Within LDA, Cl$_2$P$_2$TaY (P$\bar{6}$m2, No. 187) (constrained to the ScTaP$_2$Cl$_2$ lattice) is found to have a density of states within about 0.2 eV of the Fermi energy of 0.627 states/eV per atom.

Within r2SCAN, O$_3$TiY (P6$_3$/mmc, No. 194) is found to have a density of states within about 0.2 eV of the Fermi energy of 0.441 states/eV per atom, a spin polarisation of the electronic states near the Fermi level of 55.40 % and a maximum local spin moment of 0.204 μB. In experiments on O3TiY (Pnma), the ordered moment is 0.753 μB (for Ti, the component along the 7.6 Å axis, at 2 K, by neutron diffraction, on a powder).

Within PBE, SrEuAl8 (Cmmm) (-3% biaxial strain in the (001) plane) (remark: doubtful) is found to have a density of states within about 0.2 eV of the Fermi energy of 0.333 states/eV per atom and a spin polarisation of the electronic states near the Fermi level of 28.69 %.

copper dialuminide (I4/mmm, No. 139) was studied in PBEsol, where its density of states within about 0.2 eV of the Fermi energy equals 0.383 states/eV per atom.

Within PBE, MoNb (Cmmm, No. 65) ((100)-plane biaxial strain: +1.5%) is found to have a density of states within about 0.2 eV of the Fermi energy of 0.682 states/eV per atom, an average electron speed at the Fermi level of 7.046 10⁵ m/s, an E$_{strain}$ of 9.441 meV/atom and a ⟨σ$_∥$⟩ (tension positive) of 5.652 GPa.

Within PBEsol, platinum silicide (P6$_3$/mmc, No. 194) is found to have a density of states within about 0.2 eV of the Fermi energy of 0.348 states/eV per atom and an average electron speed at the Fermi level of 8.884 10⁵ m/s.

CoCuAl2 (P4/mmm) was studied in LAK, where its density of states within about 0.2 eV of the Fermi energy equals 0.442 states/eV per atom.

Within PBE, Ba$_2$BiO$_6$Ta (P4/mmm, No. 123) (constrained to the Sr$_2$BiTaO$_6$ lattice) is found to have a density of states within about 0.2 eV of the Fermi energy of 0.095 states/eV per atom.

Within PBEsol, CHfN$_3$Zr$_3$ (R3m, No. 160) (+1.5% [1$\bar{1}$00] uniaxial strain, lateral dimensions fixed) is found to have a density of states within about 0.2 eV of the Fermi energy of 0.308 states/eV per atom, an E$_{strain}$ of 3.741 meV/atom and a uniaxial tensile stress (negative in compression) of 6.796 GPa.

Within r2SCAN, Ti2SiGe3 (C2) (+0.5% uniaxial strain along [001]) is found to have a density of states within about 0.2 eV of the Fermi energy of 0.339 states/eV per atom, an E$_{strain}$ of 0.282 meV/atom and a uniaxial tensile stress (negative in compression) of 1.326 GPa.

BaS$_6$SrTi$_2$ (P4/mmm, No. 123) was studied in PBE, where its density of states within about 0.2 eV of the Fermi energy equals 0.251 states/eV per atom.

Within PBE, IrNi (Pm$\bar{3}$m, No. 221) (at 1.5 gigapascals) is found to have a density of states within about 0.2 eV of the Fermi energy of 1.210 states/eV per atom and an average electron speed at the Fermi level of 3.937 10⁵ m/s.

Within PBEsol, hexagonal magnesium diboride is found to have a density of states within about 0.2 eV of the Fermi energy of 0.233 states/eV per atom and an average electron speed at the Fermi level of 8.449 10⁵ m/s.

PtW (Cmmm, No. 65) (constrained to the WAl lattice) was studied in PBEsol, where its density of states within about 0.2 eV of the Fermi energy equals 0.717 states/eV per atom and its average electron speed at the Fermi level equals 5.052 10⁵ m/s.

Si$_6$Ta$_2$W (C222, No. 21) was studied in PBEsol, where its density of states within about 0.2 eV of the Fermi energy equals 0.298 states/eV per atom.

N$_2$NbZr (P$\bar{6}$m2, No. 187) (+4.5% [11$\bar{2}$0] uniaxial strain, lateral dimensions fixed) was studied in PBE, where its density of states within about 0.2 eV of the Fermi energy equals 0.455 states/eV per atom, its average electron speed at the Fermi level equals 4.032 10⁵ m/s, its E$_{strain}$ equals 33.16 meV/atom and its uniaxial tensile stress (negative in compression) equals 19.63 GPa.